Calculated properties

Calculations on K₃Cu₃As₂ (space group No. 166) (+3% biaxial strain in the (0001) plane) with r2SCAN yield a V/N of 25.4 Å³ per atom.
Calculations on ordered W₀.₇₅Mo₀.₂₅S₀.₅Se₁.₅ (space group No. 156) with PBE+D3(BJ) yield a V/N of 19.2 Å³ per atom.
Calculations on yttrium (space group No. 225) (at 6 GPa) with SCAN yield a V/N of 28.9 Å³ per atom. In experiments on Y (P63/mmc) at ambient pressure, the volume is 33.18 Å³/atom (diffraction).
Calculations on barium disulfide (space group No. 139) with PBE yield a V/N of 31.0 Å³ per atom. In the lab, BaS2 (C2/c) shows a volume of 29.04 Å³/atom (diffraction).
Calculations on SrPd₂Ge₂ (space group No. 139) with LDA yield a V/N of 18.9 Å³ per atom.
With PBE, we obtain for ordered Ba₀.₂₅Sr₀.₂₅Ca₀.₅TiO₃ (space group No. 139) (+2% biaxial strain in the (001) plane) a V/N of 12.5 Å³ per atom.
Calculations on Sr3ZrTi2O9 (space group P4/mmm) with PBE yield a V/N of 13.2 Å³ per atom.
Calculations on tetragonal zirconium(IV) oxide (-1.2% uniaxial strain along [001]) with rigid-ion Morse (force field) (remark: doubtful: this method may have relaxed the cell to another structure than the given one) yield a V/N of 10.9 Å³ per atom. In the lab, unstrained ZrO2 (P42/nmc) shows a volume of 11.13 Å³/atom (diffraction).
Calculations on Ba2Hf2N3Cl3 (space group P-4m2) with PBE yield a V/N of 21.4 Å³ per atom.
Calculations on ZrTaGe₂ (space group No. 166) with revPBE yield a V/N of 19.7 Å³ per atom.
Calculations on Ge5OSe4 (space group I4/mmm) with PBEsol yield a V/N of 20.0 Å³ per atom.
With r2SCAN+D3(BJ), we obtain for In₃Ga₂AlP₆ (space group No. 8) a V/N of 22.6 Å³ per atom.
Calculations on Sr₂SnNbO₆ (space group No. 123) with MACE-MPA-0 (machine-learned potential) yield a V/N of 13.8 Å³ per atom.
Calculations on ordered NbSe₀.₅Te₁.₅ (space group No. 156) with PBE+D3(BJ) yield a V/N of 24.5 Å³ per atom.
With r2SCAN, we obtain for ordered W₀.₅Mo₀.₅ (space group No. 67) (+0.8% biaxial strain in the (001) plane) a V/N of 15.9 Å³ per atom.
Calculations on WTi₃Te₈ (space group No. 187) with rVV10 yield a V/N of 28.1 Å³ per atom.
Calculations on GeBi₂Te₄ (space group No. 166) (at 2 GPa) with GFN1-xTB (tight binding) yield a V/N of 27.4 Å³ per atom. Experimentally, GeBi2Te4 (R-3m) at ambient pressure has a volume of 29.61 Å³/atom (diffraction).
With PBE+U, we obtain for KMn8O13 (space group R-3) a V/N of 11.6 Å³ per atom.
With PBEsol, we obtain for TiCr₃Al₂C₂ (space group No. 156) (+1% uniaxial strain along [11-20]) a V/N of 11.5 Å³ per atom.
With MACE-MPA-0 (machine-learned potential), we obtain for ordered Ta₀.₂₅Nb₀.₇₅N (space group No. 44) (-2.4% biaxial strain in the (001) plane) a V/N of 10.5 Å³ per atom.
With bond-order (force field), we obtain for ordered CdSe₀.₅Te₀.₅ (space group No. 8) (-1% biaxial strain in the (001) plane) a V/N of 30.2 Å³ per atom.
Calculations on nitratine (nitrate of soda) (space group No. 167) (+1% uniaxial strain along [11-20]) with PET-MAD-S 1.6 (machine-learned potential) yield a V/N of 12.2 Å³ per atom. Experiment gives unstrained NaNO3 (R-3c) a volume of 12.50 Å³/atom (diffraction).
Calculations on IrMoO5 (space group Amm2) (-2.4% biaxial strain in the (001) plane) with PBE yield a V/N of 12.8 Å³ per atom.
Calculations on Li2ClBr (space group R-3m) with PBE yield a V/N of 19.0 Å³ per atom.
Calculations on hcp Ni (space group P63/mmc) (+0.8% uniaxial strain along [1-100]) with LDA yield a V/N of 10.1 Å³ per atom. When unstrained Ni (Fm-3m) is measured, the volume is 10.94 Å³/atom (293 K, diffraction).
Calculations on ordered PbZr₀.₅Ti₀.₅O₃ (space group No. 99) (+1.6% biaxial strain in the (001) plane) with PBEsol yield a V/N of 13.6 Å³ per atom.
With PBEsol, we obtain for TaW₂Mo₂C₅ (space group No. 187) a V/N of 10.4 Å³ per atom.
With PBE, we obtain for LiNbSe3 (space group C2/c) a V/N of 22.7 Å³ per atom.
Calculations on Sn₂CGe (space group No. 156) with PBE yield a V/N of 22.7 Å³ per atom.
With PBE, we obtain for Co₂PdGe (space group No. 225) a V/N of 12.8 Å³ per atom.
With GFN1-xTB (tight binding), we obtain for B₂NP (space group No. 187) (at 4.5 GPa) (remark: doubtful: it relaxed to a cell whose proportions differ from the given one's by over 8%) a V/N of 11.6 Å³ per atom.
With PBE, we obtain for GaAlN2 (space group Pmn21) a V/N of 11.2 Å³ per atom.